Calculated properties

Task: estimate the MACE-MPA-0 (machine-learned potential) result for orthorhombic Y2ScNbO7 (space group Cmcm) (remark: without LO-TO splitting).
Answer: highest Γ-point phonon frequency 913 cm⁻¹

Task: estimate the MACE-MPA-0 (machine-learned potential) result for MoMn3S4 (space group P-43m) (remark: without LO-TO splitting).
Answer: highest Γ-point phonon frequency 333 cm⁻¹

Q: What does PET-OMat-S+D3(BJ) (machine-learned potential) give for rhombohedral Ga2SeS (space group R3m) (-1% biaxial strain in the (0001) plane) (remark: without LO-TO splitting)?
A: The highest Γ-point phonon frequency is 335 cm⁻¹.
In experiments on unstrained GaSe0.5S0.5 (alloy, layered hexagonal, P63/mmc), the highest zone-centre phonon is 340 cm⁻¹ (Raman spectroscopy).

Q: What does SevenNet-l3i5 (machine-learned potential) give for tetragonal Co3Ag2Cu2 (space group I4mm) (remark: without LO-TO splitting)?
A: The highest Γ-point phonon frequency is 266 cm⁻¹.

Q: What does PBEsol give for Sc2InSe4Cl (space group C2/m) (remark: without LO-TO splitting)?
A: The highest Γ-point phonon frequency is 233 cm⁻¹.

Task: estimate the r2SCAN result for SiGe (space group P-6m2) (+1.5% biaxial strain in the (10-10) plane) (remark: without LO-TO splitting).
Answer: highest Γ-point phonon frequency 452 cm⁻¹
When Si0.5Ge0.5 (diamond-type random alloy, Fd-3m) is measured, the highest zone-centre phonon is 490 cm⁻¹ (film, 300 K, Raman scattering).

Task: estimate the PET-MAD-S 1.6+D3(BJ) (machine-learned potential) result for monoclinic C6H8N2 (space group P21/c) (at 1.5 GPa) (remark: without LO-TO splitting).
Answer: highest Γ-point phonon frequency 3155 cm⁻¹

Task: estimate the MACE-MPA-0 (machine-learned potential) result for orthorhombic Lu3NbO7 (space group Cmcm) (remark: without LO-TO splitting).
Answer: highest Γ-point phonon frequency 914 cm⁻¹